Simulation summary

* PdNiPt₂Zr₄ (No. 6), +1.6% biaxial strain in the (001) plane: DFT (r2SCAN) distance from Pt to its farthest first-shell neighbor 2.967 Å, out-of-plane strain normal to (001) -2.374 %
* MnPbSb2O8 (Cmmm): r2SCAN+rVV10 near-Fermi-level density of states (DOS, window half-width ≈ 0.4 eV) 0.146 states/eV per atom, spin polarization near EF 13.00 %, maximum spin magnetic moment on a single atom 3.410 μ_B
* NbAg₃P₂Cl₂ (No. 42): r2SCAN+rVV10 formation energy per atom -0.26 eV per atom
* hexagonal SnNi₃, +2% uniaxial strain along [0001]: DFT (r2SCAN) volume 12.7 Å³ per atom [measured: unstrained SnNi3 (P63/mmc): volume 12.89 Å³/atom (diffraction)]
* PtSnZrS₆ (No. 156), +1% biaxial strain in the (0001) plane, other dimensions held: MVS theoretical lowest direct bandgap 1.710 eV
* PdY₈ (No. 189): DFT (PBEsol) mass density 5.265 g/cm^3, avg. NN distance rNN 3.134 Å, a 9.037 Å, length of lattice vector c 3.646 Å, average of the 6 shortest interatomic distances from the Pd site 2.881 Å
* LaSH (No. 187), at 3 GPa: DFT (r2SCAN) theoretical lowest direct bandgap 2.852 eV
* Ga₅Cd₃Mg (No. 42), +2.4% shear strain between [100] and [001]: HSEsol theoretical band gap Eg 0.00 eV
* Ti3C2N (Immm): DFT (PBEsol) formation energy per atom -1.30 eV per atom
* CaPAsO₆ (No. 149), on the lattice of CaSbAsO6: vdW-DF (remark: doubtful) hole effective mass (harmonic mean over directions) 4.375 m_e
* CdBa₃O₄ (No. 38): hybrid DFT (HSE06) theoretical lowest direct bandgap 1.564 eV, median energy of optical excitations 9.107 eV
* Cs₂GeCl₂At₂ (No. 139), on the lattice of Cs2SnCl2At2: hybrid DFT (HSE06) theoretical lowest direct bandgap 2.308 eV, hole effective mass (harmonic mean over directions) 1.025 m_e
* AlAg₆Li (No. 123): SevenNet-l3i5 (machine-learned potential) shear modulus (VRH average) 21.77 GPa, aggregate Young's modulus Y (VRH) 60.03 GPa, C11 122.8 GPa, C12 56.86 GPa, C13 70.15 GPa, C33 102.9 GPa
* Mg₃CdBe₃S₇ (No. 160): PET-OMAD-S (machine-learned potential) shear modulus (VRH average) 24.36 GPa, aggregate Young's modulus Y (VRH) 65.17 GPa, C11 99.83 GPa, C12 45.13 GPa, C13 42.77 GPa, C33 148.6 GPa
* AlGaBSb₃ (No. 8): PET-OMAD-S (machine-learned potential) shear modulus (VRH average) 33.16 GPa, aggregate Young's modulus Y (VRH) 84.29 GPa, Poisson's ratio from the Hill-averaged bulk and shear moduli 0.271, Vickers hardness (empirical model) 5.007 GPa, longitudinal sound velocity vl (polycrystalline) 4.462 km s⁻¹, vt (polycrystal) 2.501 km s⁻¹
* La4Zn3 (R-3): optB88-vdW formation energy per atom -0.22 eV per atom
* Pb2Cd2SnSe5 (P-1), P-1 order with 50% unlike pairs: MACE-MPA-0 (machine-learned potential) energy relative to the ordered C2/m structure -4.498 meV/atom
* ZnPtRuTi (No. 119), on the lattice of TiCoPtZn: HSEsol theoretical band gap Eg 0.00 eV
* CH₈AsN₃O₄ (No. 14): rVV10 volume 9.4 Å³ per atom [measured: volume 9.58 Å³/atom (295 K, diffraction)]
* TaAsP (No. 13), -1.6% uniaxial strain along [010]: DFT (PBEsol) (remark: doubtful: the k-mesh, or the interpolation on it, may be too coarse) E(ε) − E(0) 2.623 meV/atom, axial stress under uniaxial loading (tensile positive) -3.497 GPa
* NiNb₇ (No. 229), on the lattice of V7Ni: DFT-LDA near-Fermi-level density of states (DOS, window half-width ≈ 0.2 eV) 0.695 states/eV per atom, maximum spin magnetic moment on a single atom 0.000 μ_B
* Al₄GaAs₂Sb₃ (No. 119), -1.5% biaxial strain in the (001) plane: DD-PBE0 theoretical band gap Eg 1.33 eV
* Rh₂CoFe₅ (No. 139), -0.75% biaxial strain in the (001) plane: rMS-RPBEl near-Fermi-level density of states (DOS, window half-width ≈ 0.2 eV) 0.468 states/eV per atom, spin polarization near EF -51.04 %, maximum spin magnetic moment on a single atom 3.029 μ_B
* Sn₃GeSi₂ (No. 119): hybrid DFT (HSE06) theoretical band gap Eg 0.85 eV
* HfSi (F-43m): DFT-LDA volume 26.1 Å³ per atom [measured: HfSi (Pnma): volume 16.97 Å³/atom (diffraction)]
* Au₂Mg₂Ba (No. 139), +1.5% uniaxial strain along [001]: DFT (r2SCAN) a 4.440 Å, length of lattice vector c 12.85 Å, mass density 7.605 g/cm^3, avg. NN distance rNN 2.915 Å, minimum first-shell distance around Au 2.768 Å, distance from Au to its farthest first-shell neighbor 3.118 Å
* CrVCaB₆ (No. 44), -0.8% biaxial strain in the (001) plane: hybrid DFT (HSE06) theoretical band gap Eg 0.00 eV
* YSe (No. 216): DFT-LDA B0 60 GPa [measured: YSe (Fm-3m): bulk modulus 82 GPa]
* ZnAg₂Ti₄Mg (No. 166): vdW-DF2 near-Fermi-level density of states (DOS, window half-width ≈ 0.2 eV) 1.096 states/eV per atom, spin polarization near EF -24.39 %, maximum spin magnetic moment on a single atom 0.836 μ_B
* Nb2Cu3 (I4/mmm): revTPSS near-Fermi-level density of states (DOS, window half-width ≈ 0.2 eV) 0.663 states/eV per atom
* Al₄CuPtCaSr (No. 1): DFT (PBEsol) near-Fermi-level density of states (DOS, window half-width ≈ 0.4 eV) 0.425 states/eV per atom, energy relative to the ordered Amm2 structure 3.478 meV/atom
* Sc₆AsN₅ (No. 157), +0.5% biaxial strain in the (0001) plane: hybrid DFT (HSE06) theoretical band gap Eg 2.74 eV